Computed values

Measurements on PdCu3 (P4mm) find a volume of 12.61 Å³/atom (diffraction). When one-dimensional long-period superstructure PdCu3 (P4/mmm) is calculated with DFT-PBEsol, the average volume per atom is 12.2 Å³/atom.

We ran rigid-ion Morse (force field) on TiSiO$_{4}$ (P2) and found that its average volume per atom is 16.4 Å³/atom.